CAsF5N2OTe2 [P2_1/c]; HSE06+D3; mass density 3.949 g cm⁻³; average nearest-neighbor distance 1.673 Å; a 8.270 Å; b-axis length 10.90 Å; unit-cell parameter c 10.23 Å; angle between the a and c axes of the conventional cell 118.6 °
V5Ta4 [I4/mmm]; DFT-PBEsol; C33 286.1 GPa; C44 36.78 GPa; isotropic Poisson ratio (VRH) 0.389; longitudinal sound speed in the polycrystalline material 4.686 km s⁻¹; transverse wave speed cT in a polycrystalline solid 1.994 km s⁻¹; Debye temperature ΘD from the average sound velocity 271.5 K
Ti4CrFe3 [P4/mmm]; DFT-r2SCAN (remark: doubtful: it includes the strain energy of another functional's geometry); E_f -0.11 eV per atom
Al3Cr4Nb [P4/mmm]; rVV10; wavenumber of the lowest-lying optical phonon at the Brillouin zone centre (negative if imaginary) 113.9 cm^-1
In3Sc4N7 [I4/mmm], at 6 GPa; DFT-PBEsol; strong optical absorption onset E_onset at 10 μm⁻¹ 2.616 eV; R at 589 nm 29.82 %; index of refraction n for 589 nm light 3.361; imaginary part of the refractive index at 589 nm 0.372; index of refraction n for 193 nm light 2.547; imaginary part of the refractive index at 193 nm 1.606
niobium(II) sulfide [P-6m2]; DFT-PBEsol; V/N 15.2 A^3/atom; vs observed: volume 15.55 Å³/atom (diffraction)
strontium metaniobate [Pmma]; M06-SX; calculated bandgap 4.13 eV; vs observed: SrNb2O6 (P21/c): band gap 4.18 eV (powder, UV-vis diffuse reflectance absorption edge)
PbMgSe2 [Pmmn]; vdW-DF3-opt2; calculated direct band gap 1.295 eV
CO2 [P42/mnm], started as P42/mnm; r2SCAN+D4; total-energy difference E − E_Pa-3 8.78 meV atom⁻¹
NbRuMo4 [Cmmm]; DFT-HSE06; E_f 0.03 eV per atom
MoIr3 [P63/mmc], -1.5% uniaxial strain along [1-100]; WC; density of electronic states g(E) within roughly 0.2 eV on either side of the Fermi level 0.594 states/eV per atom
C14H16Cu2N8S4 [P-1], at 2 GPa; HSE06+D3(BJ) (remark: doubtful: the cell isn't fully relaxed); maximum local spin moment 0.592 μ_B
Ir4Mn [C2/m], at 8 GPa; PBEsol+SOC; density of electronic states g(E) within roughly 0.4 eV on either side of the Fermi level 0.935 states/eV per atom; maximum local spin moment 2.041 μ_B; maximum absolute m_orb over all atomic sites 0.089 μ_B
ordered In0.5Al0.5P0.75Sb0.25 [R3m], -3% biaxial strain in the (11-20) plane; MACE-MPA-0 (machine-learned potential); V/N 24.6 A^3/atom
Co2CeBaO6 [P4/mmm]; DFT-r2SCAN; V/N 11.2 A^3/atom
HfZr3Si2C6 [P3m1]; DFT-r2SCAN; mass density 5.602 g cm⁻³; average nearest-neighbor distance 2.030 Å; a 3.427 Å; unit-cell parameter c 16.92 Å; mean Zr-site bond distance (CN = 4) 2.160 Å